Computed values

formula & space group & case & experiment & theory & result \\
\hline
C3Ge2Si5 & Imm2, #44 & - & - & PBEsol & lattice parameter a 3.262 angstrom; unit-cell edge length b 17.13 angstrom; c 4.948 angstrom \\
S3SnZn & R3c, #161 & - & - & PBE & lattice parameter a 6.425 angstrom; c 17.36 angstrom; D_calc 4.499 g/cm³; average nearest-neighbor distance 2.480 angstrom; mean Sn–neighbor distance (6 nearest neighbors) 2.606 angstrom \\
CHfMo & P3m1, #156 & B_C, 1 of 9 replaced & - & PBE & lattice parameter a 3.140 angstrom; c 5.011 angstrom; ⟨dNN⟩ (dopant site, 6-fold coordination) 2.253 angstrom; change in cell volume per atom 0.489 % \\
Ag3In & Cmmm & under +0.5% of biaxial strain in the (110) plane & - & PBEsol & lattice parameter a 5.826 angstrom; unit-cell edge length b 5.881 angstrom; c 4.159 angstrom \\
GeSi2Sn & P-4m2, #115 & Al_Si, 1 of 16 replaced & - & PBE & lattice parameter a 4.128 angstrom; c 5.879 angstrom; ⟨dNN⟩ (dopant site, 4-fold coordination) 2.571 angstrom; change in cell volume per atom 0.562 % \\
C4PbSi3 & P3m1, #156 & Ga_Pb, 1 of 4 replaced & - & PBE & lattice parameter a 3.206 angstrom; c 10.74 angstrom; ⟨dNN⟩ (dopant site, 4-fold coordination) 2.019 angstrom; change in cell volume per atom -3.042 % \\
Al3CuNiPt & P4mm, #99 & - & - & r2SCAN & lattice parameter a 2.987 angstrom; c 8.758 angstrom \\
CdS2Zn & R3m, #160 & - & - & PBE & lattice parameter a 4.009 angstrom; c 19.86 angstrom; D_calc 4.359 g/cm³; average nearest-neighbor distance 2.409 angstrom; minimum nearest-neighbour distance 2.345 angstrom \\
AgLi2Sn2 & I4_1/amd, #141 & - & a = 4.563, c = 20.182 Å (single crystal, single-crystal X-ray diffraction) & PBEsol & lattice parameter a 4.551 angstrom; c 19.81 angstrom; D_calc 5.817 g/cm³; average nearest-neighbor distance 2.734 angstrom; minimum nearest-neighbour distance 2.726 angstrom \\
zinc-blende GeSi & F-43m, #216 & P_Si, 1 of 16 replaced & - & PBEsol & lattice parameter a 5.547 angstrom; ⟨dNN⟩ (dopant site, 4-fold coordination) 2.411 angstrom; change in cell volume per atom -0.532 % \\
HfO8TiZr2 & C222, #21 & N_O (next to 1 Hf and 2 Zr), x_N = 4.17% & - & r2SCAN & lattice parameter a 5.588 angstrom; unit-cell edge length b 10.41 angstrom; c 5.598 angstrom; ⟨dNN⟩ (dopant site, 3-fold coordination) 2.130 angstrom; change in cell volume per atom 0.512 % \\
AlGa2In3N6 & Cm, #8 & - & - & r2SCAN & lattice parameter a 12.30 angstrom; unit-cell edge length b 3.335 angstrom; c 7.996 angstrom \\
MoNbS2Se2 & P3m1, #156 & - & - & r2SCAN+D3(BJ) & lattice parameter a 3.315 angstrom; c 12.53 angstrom \\
AlInP2 & P3m1, #156 & - & - & PBE & lattice parameter a 4.042 angstrom; c 13.31 angstrom \\
N8Nb3Ta3V2 & P3m1, #156 & B_N (site 7 of 8), x_B = 12.5% & - & PBEsol & lattice parameter a 2.885 angstrom; c 23.05 angstrom; ⟨dNN⟩ (dopant site, 6-fold coordination) 2.409 angstrom; change in cell volume per atom 2.444 % \\
BiSbSeTe2 & R3m, #160 & - & - & PBE+D3(BJ) & lattice parameter a 4.253 angstrom; c 29.33 angstrom; D_calc 7.212 g/cm³; average nearest-neighbor distance 2.992 angstrom; mean interlayer distance 9.775 angstrom \\
N2NbTa & P-6m2, #187 & F_N (next to 6 Nb), x_F = 6.25% & - & PBEsol & lattice parameter a 2.932 angstrom; c 11.55 angstrom; ⟨dNN⟩ (dopant site, 6-fold coordination) 2.291 angstrom; change in cell volume per atom 0.979 % \\
B2S2Te & I4_1md, #109 & Sn_B, 1 of 12 replaced & - & PBE & lattice parameter a 6.370 angstrom; c 9.192 angstrom; ⟨dNN⟩ (dopant site, 3-fold coordination) 2.632 angstrom; change in cell volume per atom 8.948 % \\
NbO5Ta & P2/m, #10 & - & - & PBEsol & lattice parameter a 3.837 angstrom; unit-cell edge length b 7.717 angstrom; c 6.772 angstrom \\
HfTe4V & P2/m, #10 & Nb_V, 1 of 4 replaced & - & rev-vdW-DF2 & lattice parameter a 6.600 angstrom; unit-cell edge length b 3.802 angstrom; c 6.590 angstrom; ⟨dNN⟩ (dopant site, 6-fold coordination) 2.815 angstrom; change in cell volume per atom 0.661 % \\
Ag5Pb2O6 & P-31m & - & a = 5.932, c = 6.41 Å & r2SCAN & lattice parameter a 5.956 angstrom; c 6.469 angstrom \\
rutile (titanium(IV) oxide) & - & - & a = 4.6, c = 2.94 Å (rutile type), density = 4.26 g/cm³ (rutile, white pigment) & LDA & lattice parameter a 4.543 angstrom; c 2.917 angstrom; D_calc 4.405 g/cm³; average nearest-neighbor distance 1.927 angstrom; minimum nearest-neighbour distance 1.927 angstrom \\
cobalt triantimonide (CoSb3) & Im-3, #204 & Ru_Co, x_Ru = 25% & - & r2SCAN & lattice parameter a 9.122 angstrom; ⟨dNN⟩ (dopant site, 6-fold coordination) 2.604 angstrom; change in cell volume per atom 2.340 % \\
IrPt2NiAl4 & Pmm2 & Cd substituting for Al (next to 6 Al, 2 Ir and 6 Pt), 12.5% Cd & - & PBEsol & lattice parameter a 2.941 angstrom; unit-cell edge length b 4.328 angstrom; c 8.785 angstrom; ⟨dNN⟩ (dopant site, 14-fold coordination) 2.875 angstrom; change in cell volume per atom 3.463 % \\
demicheleite-(Cl) (bismuth thiochloride) & - & - & a = 7.75, b = 3.994, c = 9.976 Å (powder X-ray diffraction, on the paper's own axes) & PBE+D3(BJ) & lattice parameter a 7.774 angstrom; unit-cell edge length b 3.987 angstrom; c 9.776 angstrom \\
Cu2Li2SeTe & P4mm, #99 & As_Te, 1 of 4 replaced & - & r2SCAN & lattice parameter a 3.980 angstrom; c 6.442 angstrom; ⟨dNN⟩ (dopant site, 9-fold coordination) 2.613 angstrom; change in cell volume per atom -2.783 % \\
Te & - & (10-11) film, about 10 Å thick & - & PBEsol & lattice parameter a 4.323 angstrom; unit-cell edge length b 14.06 angstrom; average nearest-neighbor distance 2.887 angstrom; thickness t measured between outermost atomic centres 6.058 angstrom \\
alpha-quartz germanium(IV) oxide & P3_221, #154 & - & a = 4.987, c = 5.652 Å (alpha-quartz type, 300 K, diffraction), density = 4.228 g/cm³ (hexagonal, α-quartz type) & PBEsol & lattice parameter a 4.980 angstrom; c 5.717 angstrom; D_calc 4.244 g/cm³ \\
Ge3Si & P3m1, #156 & Al_Si (site 1 of 2), 1 of 8 replaced & - & PBE & lattice parameter a 4.017 angstrom; c 13.22 angstrom; ⟨dNN⟩ (dopant site, 4-fold coordination) 2.469 angstrom; change in cell volume per atom 0.679 % \\
CN4Si2 & P2_1/m, #11 & - & - & PBEsol & lattice parameter a 7.194 angstrom; unit-cell edge length b 2.757 angstrom; c 7.288 angstrom; D_calc 3.273 g/cm³; average nearest-neighbor distance 1.576 angstrom; β (conventional cell) 119.3 ° \\
HfO15Pb5Ti4 & Cm, #8 & - & - & r2SCAN & lattice parameter a 10.09 angstrom; unit-cell edge length b 5.569 angstrom; c 11.90 angstrom \\
CoFeNi2 & Pmmm, #47 & - & - & PBEsol & lattice parameter a 2.439 angstrom; unit-cell edge length b 3.555 angstrom; c 4.889 angstrom; D_calc 9.097 g/cm³; average nearest-neighbor distance 2.422 angstrom; minimum nearest-neighbour distance 2.405 angstrom \\